| Compound | Symmetry | Case | Functional | Remark | Result | measured |
|---|---|---|---|---|---|---|
| HfOsCoGa | F-43m | on the lattice of HfFeCoGa | revTPSS | - | net magnetic moment μ 0.00 Bohr magnetons per atom | - |
| monoclinic Ba₂CaSnTe₄ | P2/m, no. 10 | - | DFT-PBEsol | doubtful | hole effective mass (harmonic mean over directions) 0.624 m0 | - |
| triclinic MoWO₆ | P1̄, no. 2 | - | DFT-HSE06 | - | ΔHf -1.99 eV/atom | - |
| monoclinic Cd₂Hg₄Se₅S | Cm, no. 8 | - | r2SCAN+D4 | - | ΔHf -0.41 eV/atom | - |
| C-type lutetium disilicate | - | external pressure of 8 GPa | DFT-PBEsol | - | lowest optical-branch frequency at the BZ center (negative for an imaginary mode) 86.82 cm⁻¹; one-third of the trace of the high-frequency dielectric tensor 3.364; mean long-wavelength refractive index 1.834 | Lu2Si2O7 (C2/m): refractive index 1.74 (Ce-doped) |
| Al3BN3P | P3m1 | on the lattice of Ga3BN3P | DFT-HSE06 | - | theoretical VBM–CBM gap 2.02 eV | - |
| tetragonal BaSr₂SnO | P4/mmm, no. 123 | - | DFT-PBEsol | - | Voigt–Reuss–Hill shear modulus 33.33 GPa; modulus of elasticity (Hill average) 80.44 GPa; elastic stiffness constant C11 83.16 GPa; elastic stiffness constant C12 31.47 GPa; elastic stiffness constant C13 21.93 GPa; elastic stiffness constant C33 94.33 GPa | - |
| rhombohedral InGa₃Al₄P₈ | R3m, no. 160 | - | DFT-r2SCAN | - | average electron effective mass 0.36 m0 | - |
| cubic WFeCoSi | F4̄3m, no. 216 | using the NbFeCoSi cell parameters | BEEF-vdW | - | N(E) within ~0.2 eV of EF 0.811 states/eV per atom; average Fermi velocity 2.728 10⁵ m/s; spin polarisation of the electronic states near the Fermi level 13.87 %; largest single-site spin moment (m_max) 1.398 μ_B | - |
| orthorhombic Al₄NAs₃ | Amm2, no. 38 | (001) in-plane biaxial strain of +1.5% | DFT-PBEsol | - | strain-induced change in total energy 2.301 meV/atom; average of the two in-plane principal stresses (tension taken as positive) 1.302 GPa | - |
| caesium bismuth bromide perovskite | - | (0001) in-plane biaxial strain of -3% | DD-r2SCANH | - | theoretical smallest direct gap 4.373 eV | unstrained Cs3Bi2Br9 (P-3m1): optical gap 2.66 eV (powder, diffuse reflectance) |
| orthorhombic AlBNP | Pmm2, no. 25 | uniaxial [001] strain of -2.4% | DFT-r2SCAN | - | volume 11.0 A^3/atom | - |
| In5Ga2P3Bi4 | R3m | - | DFT-HSE06 | - | theoretical VBM–CBM gap 0.00 eV | - |
| rhombohedral Ga₂Al₂As₃P | R3m, no. 160 | - | PET-OMAD-S (machine-learned potential) | - | ΔHf -0.39 eV/atom | - |
| tetragonal TiLi | P4/nmm, no. 129 | - | DFT-r2SCAN | - | volume 18.7 A^3/atom | - |
| tetragonal Au₂Cu₃ | I4/mmm, no. 139 | external pressure of 6 GPa | OFR2 | - | N(E) within ~0.2 eV of EF 0.284 states/eV per atom | - |
| orthorhombic yttrium sulfofluoride (YSF) | Pnma, no. 62 | using the LaSF cell parameters | r2SCAN+D3(BJ)+SOC | - | theoretical VBM–CBM gap 3.18 eV | - |
| ferroelectric orthorhombic hafnium(IV) oxide | - | external pressure of 5 GPa | DFT-HSE06 | - | theoretical VBM–CBM gap 6.11 eV | HfO2 (phase not stated) at ambient pressure: band gap 5.6 eV |
| hexagonal TiSn | P6₃/mmc, no. 194 | - | DFT-r2SCAN | - | ρ_calc 6.221 g/cm^3; mean distance to the closest neighbouring atom 2.813 Å; lattice parameter along the a axis 3.916 Å; unit-cell parameter c 6.696 Å; average distance from the Sn site to its 6 nearest neighbors 2.813 Å | - |
| V4ReMo3 | Fmmm | - | DFT-HSE06 | - | bulk modulus B 266 GPa | - |
| KLi2Sb | R3m | - | DFT-r2SCAN | - | theoretical VBM–CBM gap 0.78 eV | - |
| monoclinic nickel tungsten oxide (NiWO₄) | P2/c, no. 13 | - | DFT-r2SCAN | not the ground state; without LO-TO splitting | highest Γ-point phonon frequency 876 cm⁻¹ | highest zone-centre phonon 891 cm⁻¹ (wolframite, monoclinic, powder, Raman) |
| rhombohedral FrFeF₆ | R3̄m, no. 166 | using the FrRuF₆ cell parameters | DFT-HSE06 | doubtful: two programs disagree under PBEsol | theoretical VBM–CBM gap 4.14 eV | - |
| tetragonal CdZnSSe | P4̄m2, no. 115 | using the MgZnSSe cell parameters | DFT-PBEsol | - | lowest optical-branch frequency at the BZ center (negative for an imaginary mode) 37.74 cm⁻¹ | - |
| γ-tellurium(IV) oxide | - | - | DFT-r2SCAN | doubtful: two programs disagree under PBEsol | lattice parameter along the a axis 4.433 Å | a = 4.343 Å (single crystal, 296 K, single-crystal X-ray diffraction, on the paper's own axes) |
| tetragonal Sr₂ZnS₂F₂ | P4̄m2, no. 115 | - | RS-DDH | - | theoretical smallest direct gap 4.459 eV | - |
| orthorhombic CrIrTe | Cmcm, no. 63 | - | DFT-PBEsol | doubtful: it includes the strain energy of another functional's geometry | ΔHf -0.16 eV/atom | - |
| HgPbCl6 | R-3 | - | PET-MAD-S 1.6+D3(BJ) (machine-learned potential) | - | lowest optical-branch frequency at the BZ center (negative for an imaginary mode) 41.63 cm⁻¹ | - |
| Mo2AlC | R-3m | - | DFT-HSE06 | - | N(E) within ~0.2 eV of EF 0.819 states/eV per atom; average Fermi velocity 3.760 10⁵ m/s | - |
| monoclinic GaAlNAs | Cc, no. 9 | - | DFT-PBEsol | - | hole effective mass (harmonic mean over directions) 1.230 m0; Voigt–Reuss–Hill shear modulus 62.38 GPa; modulus of elasticity (Hill average) 158.6 GPa; Voigt-Reuss-Hill Poisson ratio ν_VRH 0.271; empirically estimated Vickers hardness 9.420 GPa | - |
| monoclinic LuSc₃C₂F₄ | Cm, no. 8 | - | r2SCAN+D3(BJ) | doubtful | average electron effective mass 0.66 m0 | - |
| trigonal PbCdTe₂ | P3m1, no. 156 | - | DFT-HSE06 | - | theoretical smallest direct gap 1.619 eV | - |